SevenNet-l3i5+D3(BJ) (machine-learned potential) gives rhombohedral LaPb2TaO6 (R-3) (remark: without LO-TO splitting) a highest optical phonon frequency at Γ of 739 cm-1. GFN1-xTB (tight binding) predicts that trigonal W3MoS7Se (P3m1) (-0.5% uniaxial strain along [1-100]) has a theoretical band gap E_g of 1.06 eV. DFT-PBEsol predicts that Ge2Sb2SeTe4 (Cm) (-1.5% biaxial strain in the (010) plane) has a longest Sb–X distance (X = first-shell neighbor) of 3.145 angstrom and a lattice strain Δd/d_0 of the (010) planes of 0.133 %. DFT-PBEsol gives monoclinic TiTaWN3 (Pm) (at 4.5 GPa) a DOS near E_F (about ±0.4 eV) of 0.207 states/eV per atom. DFT-PBE gives Hg3S2Te (P3m1) (remark: without LO-TO splitting) a highest optical phonon frequency at Γ of 250 cm-1. SCAN predicts that rhombohedral Ba2BiTaO6 (R-3) (remark: doubtful: it includes the strain energy of another functional's geometry) has a relative total energy (Amm2 phase taken as zero) of -109.9 meV/atom. DFT (LDA) gives tetragonal LiAg2Sn (P4/mmm) (remark: doubtful: it includes the strain energy of another functional's geometry) a configurational energy (Fm-3m ordering taken as zero) of 37.69 meV/atom. DFT-PBEsol predicts that wurtzite SiC (+0.8% biaxial strain in the (10-10) plane) has a lattice parameter c of 5.098 angstrom, a density of 3.160 g/cm³, a ⟨d_NN⟩ of 1.890 angstrom, a d_min(Si–first shell) of 1.890 angstrom, a longest Si–X distance (X = first-shell neighbor) of 1.913 angstrom and a lattice strain Δd/d_0 of the (10-10) planes of -0.267 %. Measurements on unstrained SiC (2H wurtzite, P63mc) find a density of 3.2 g/cm³ (single crystal, X-ray density, X-ray diffraction). Measurements on unstrained SiC (α, wurtzite, P63mc) find a = 3.081, c = 5.039 Å. MACE-MPA-0 (machine-learned potential) gives tetragonal CaHf2Pb2 (P4/nmm) (remark: without LO-TO splitting) a highest optical phonon frequency at Γ of 138 cm-1. DFT (LDA) gives MnFe2Al (I4/mmm) (-0.75% biaxial strain in the (100) plane) a maximum local spin moment of 2.003 Bohr magnetons. DFT-r2SCAN gives rhombohedral Y3AlO6 (R3) (-0.8% biaxial strain in the (0001) plane) a theoretical direct band gap of 5.560 eV. PET-OMat-S (machine-learned potential) predicts that Fe3AlO6 (R3) has a polycrystalline shear modulus in the Voigt-Reuss-Hill approximation of 94.84 GPa, a Young's modulus (Voigt–Reuss–Hill average) of 245.1 GPa, an elastic constant C11 of 346.1 GPa, an elastic constant C12 of 150.1 GPa, an elastic constant C13 of 121.5 GPa and an elastic constant C33 of 301.3 GPa. DFT (LDA) predicts that trigonal InAl4GaN6 (P3m1) (+1% biaxial strain in the (10-10) plane) has a mean atomic volume of 11.3 A^3/atom. DFT-PBEsol gives α-PbF2 (Pnma) (+2.4% biaxial strain in the (001) plane) (remark: without LO-TO splitting) a highest optical phonon frequency at Γ of 344 cm-1. Measurements on unstrained PbF2 (Fm-3m) find a highest zone-centre phonon of 257 cm⁻¹ (300 K, Raman scattering). GFN1-xTB (tight binding) gives AlGaP2 (P3m1) (+2% biaxial strain in the (0001) plane, other dimensions held) an E_strain of 8.980 meV/atom and an average in-plane normal stress (+ tensile, − compressive) of 3.115 GPa. DFT-PBEsol gives tetragonal Lu2AsN2 (I4/mmm) (at 2 GPa) a mean atomic volume of 15.9 A^3/atom. DFT-PBEsol predicts that tetragonal Gd2SbO2 (I4/mmm) has a mean atomic volume of 19.6 A^3/atom. SevenNet-l3i5 (machine-learned potential) gives CdZn3SSe3 (R3m) an elastic constant C44 of 16.91 GPa, a ν_H of 0.348, a polycrystalline longitudinal sound velocity of 4.055 km s⁻¹, a polycrystalline transverse sound velocity of 1.960 km s⁻¹ and a Debye temperature (elastic) of 226.6 K. DFT-PBEsol gives trigonal CdHgZn2S4 (P3m1) (+2.4% biaxial strain in the (0001) plane, other dimensions held) (remark: without LO-TO splitting) a highest optical phonon frequency at Γ of 315 cm-1. MACE-MPA-0 (machine-learned potential) predicts that monoclinic CuCr2S2Te2 (Cm) (-2.25% biaxial strain in the (100) plane) has a mean atomic volume of 20.5 A^3/atom. DFT-PBE gives Pd3HgCd3Sn (Pm) (+1% biaxial strain in the (100) plane) a DOS near E_F (about ±0.2 eV) of 0.333 states/eV per atom and an average in-plane normal stress (+ tensile, − compressive) of 1.480 GPa. rVV10 predicts that tetragonal Co2NiIn (I4/mmm) has a mean atomic volume of 13.4 A^3/atom. DFT-PBE predicts that double perovskite Ba2YNbO6 (+1.5% biaxial strain in the (001) plane, other dimensions held) (remark: doubtful) has an electron band mass of 0.71 m₀. PET-MAD-S 1.6 (machine-learned potential) predicts that orthorhombic TaW5 (Cmmm) (at 3 GPa) has a mean atomic volume of 16.0 A^3/atom.